Simulation summary

We ran r²SCAN on Mg₂RuGe₂ in C2/m, No. 12 and found that its calculated E_gap is 0.00 eV.

When Cs₂HgSe₂ in Pbam, No. 55 is calculated with HSE, the calculated E_gap is 2.85 eV. Experimentally, Cs2HgSe2 (Pbam) has an optical gap of 2.9 eV (powder, diffuse reflectance onset).